Compound & Symmetry & Case & Functional & Result & experiment \\
\hline
CsSn2Br5 & I4/mcm & -1.5% uniaxial strain along [110] & PBEsol & calculated E$_{g}$^dir 2.558 eV & unstrained CsSn2Br5 (I4/mcm): band gap = 3.3 eV (powder, diffuse reflectance) \\
KTlCdSnS$_{4}$ & I222 & - & HSE06 & calculated E$_{g}$^dir 3.573 eV & - \\
SnZnSeTe & P63mc & - & r2SCANh & calculated E$_{g}$^dir 1.470 eV & - \\
Hg$_{2}$GeTe$_{4}$ & I$\bar{4}$ & -2% (100) biaxial strain & HSE06 & calculated E$_{g}$^dir 0.755 eV; strain energy 3.275 meV/atom; average of the two in-plane principal stresses (tension taken as positive) -0.793 GPa & unstrained Hg2GeTe4 (I-4): band gap = 0.4 eV (polycrystal, Goldsmid-Sharp estimate from the measured Seebeck maximum) \\